Simulation summary

formula, symmetry, case, method, remark, calculated E_gap [eV], measured
C6H22Br4N2Sn, P-1, at 3 GPa, r2SCAN+D3(BJ), -, 4.58, -
WNi3, "P63/mmc, no. 194", "(11-20) biaxial strain, ε_∥ = +3.6%, ε_⊥ = 0", v2-sregTM, -, 0.00, -
Ba3Sn5, Cmcm, +2% biaxial strain in the (001) plane, PBEsol+D3(BJ), -, 0.00, -
VCl3, -, "atomically thin sheet, at the lattice parameters of TiCl3", DFT (LDA), -, 0.00, -
HfAg3, P4/nmm, -, WC, -, 0.00, -
Ge2H12B2N2, "P21/c, no. 14", under 3 GPa pressure, MS-PBEl, -, 3.91, -
HfZr3Se6Te2, P3m1, at 4.5 GPa, DFT (LDA), -, 0.00, -
Y3Tl, Pm-3m, -, hybrid DFT (HSE06), -, 0.00, -
Na2CuBr4, "Cmmm, no. 65", -, hybrid DFT (HSE06), doubtful, 1.39, -
Fe3SnGe, "R-3m, no. 166", parallel spins, DFT (r2SCAN), -, 0.00, -
Ba3BiAs4, Immm, +1.5% uniaxial strain along [001], BEEF-vdW, -, 0.00, -
CsCl-type CoSi, Pm-3m, -4.5% biaxial strain in the (001) plane, r2SCAN-L, -, 0.00, -
Y3NbO7, Pnma, on the lattice of La3NbO7, hybrid DFT (HSE06), -, 4.46, -
HfV2WO10, P4, at 5 GPa, DFT (r2SCAN), -, 1.33, -
SrTaH7, "P21/m, no. 11", under 12 GPa pressure, DFT (LDA), -, 0.63, -
monoclinic benzene (C6H6), P21/c, at 4 GPa, rMGGAC, -, 4.42, -
Y2MnS4, "Fd-3m, no. 227", -, rSCAN, -, 1.24, -
SnBr2, Pnma, -3% uniaxial strain along [001], evGW@r2SCAN, -, 3.78, "unstrained SnBr2 (Pnma): band gap 3.4 eV (powder, 300 K, diffuse reflectance)"
Ta4Os2NiPdSn4, I-4, -, r2SCAN0+SOC, -, 1.46, -
NaBa2Sr2B3N6, "Fmmm, no. 69", -, DFT-PBEsol, -, 2.10, -
NaAg2AlF6, "Fm-3m, no. 225", under 1.5 GPa pressure, DFT (r2SCAN), -, 2.73, -
Na2Fe2OSe2, "I4/mmm, no. 139", collinear uudd ordering, GAM, -, 0.00, -
NaAl2TaO6, R-3, -, hybrid DFT (HSE06), -, 6.11, -
CoCu3Al4, "P4/mmm, no. 123", -, optB88-vdW, -, 0.00, -